Computed values

[LDA] rhombohedral silver(I) cyanide (space group R3m), biaxially strained by +0.5% in the (11-20) plane (remark: doubtful: it relaxed to a cell whose proportions differ from the given one's by over 8%): conduction-band effective mass = 0.49 mₑ
[MACE-MPA-0 (machine-learned potential)] tetragonal BeMnTe2 (space group I-42d) (remark: not the ground state; without LO-TO splitting): ω_max(Γ) = 450 cm-1
[r2SCAN] monoclinic Lu2TiNbO7 (space group Cm): mean atomic volume = 14.8 A^3/atom
[PBEsol+D3] tetragonal CaAg2SnS4 (space group I-42m): computed bandgap energy = 1.13 eV
[r2SCAN] orthorhombic Hf3Zr2TiCu6 (space group Cmm2): mean atomic volume = 16.5 A^3/atom
[HSE06+D3(BJ)] monoclinic C22H14N2 (space group P21/c), external pressure of 6 GPa: computed bandgap energy = 2.52 eV
[PET-MAD-S 1.6 (machine-learned potential)] hexagonal HfTiAsP (space group P63mc): lowest optical phonon frequency at Γ (imaginary shown as negative) = 83.59 cm-1
[Stillinger-Weber (force field)] monoclinic ordered ZnSe0.2Te0.8 (space group Cm), uniaxial strain ε = +3% along [001]: strain-induced change in total energy = 5.744 meV per atom, longitudinal stress in uniaxial tension (+) or compression (−) = 2.287 GPa
[HSE06] MgLaPt (space group C2/m), at 2 GPa: computed bandgap energy = 0.00 eV
[SevenNet-l3i5 (machine-learned potential)] tetragonal AuLi4 (space group I4/m) (remark: without LO-TO splitting): ω_max(Γ) = 390 cm-1
[r2SCAN] InAl3BN5 (space group Cm): mean atomic volume = 10.3 A^3/atom
[PET-OMat-S (machine-learned potential)] hexagonal Mn6ZnSn (space group P-6m2) (remark: not the ground state): E_f = 0.12 eV atom⁻¹
[HISS] hexagonal caesium manganese bromide (space group P63/mmc) (remark: not the ground state): largest local magnetic moment (spin contribution) = 4.656 μB; vs experiment: ordered moment = 3.3 μB (for Mn, extrapolated to 0 K, by neutron scattering)
[HSE06] tetragonal ordered Ta0.8Nb0.2C (space group I4/m): computed bandgap energy = 0.00 eV
[r2SCAN] tetragonal Li10SiP2Se12 (space group P42mc), uniaxial strain ε = -0.5% along [100]: conduction-band effective mass = 0.48 mₑ
[PET-OMAD-S (machine-learned potential)] orthorhombic Ba3Sr3Zn2CdGa3 (space group Imm2): mean atomic volume = 30.7 A^3/atom
[SevenNet-l3i5 (machine-learned potential)] tetragonal ZrPd2Cu (space group I4/mmm): elastic constant C44 = 55.57 GPa, ν_H = 0.371, longitudinal sound speed in the polycrystalline material = 4.711 km/s, speed of sound (shear waves, polycrystal) = 2.131 km/s, Debye temperature (elastic) = 284.0 K
[PBEsol+D3(BJ)] monoclinic Cu4CdAl (space group C2/m): electronic density of states near the Fermi level (within about 0.2 eV) = 0.262 states/eV per atom
[HSE06] trigonal HgMg2S3 (space group P3m1): computed bandgap energy = 2.09 eV
[r2SCAN] rhombohedral BaAg2Si (space group R3m), same cell size and shape as BaCu2Si: electronic density of states near the Fermi level (within about 0.2 eV) = 0.561 states/eV per atom, average band velocity magnitude at E_F = 5.041 10⁵ m/s
[PBEsol] Ni5Cu3 (space group Cmmm): E_f = 0.04 eV atom⁻¹
[PBEsol] MgAl2O4 (space group Cmcm), +3.6% biaxial strain in the (001) plane: strain-induced change in total energy = 28.46 meV per atom, half-trace of the in-plane stress tensor (compression negative) = 13.84 GPa
[MS-PBEl] hexagonal HfCo7 (space group P-6m2): electronic density of states near the Fermi level (within about 0.2 eV) = 0.922 states/eV per atom, spin polarization near the Fermi level = -65.16 %, largest local magnetic moment (spin contribution) = 1.798 μB
[PET-MAD-S 1.6+D3(BJ) (machine-learned potential)] orthorhombic Cd4SeSTe2 (space group Aem2) (remark: without LO-TO splitting): ω_max(Γ) = 260 cm-1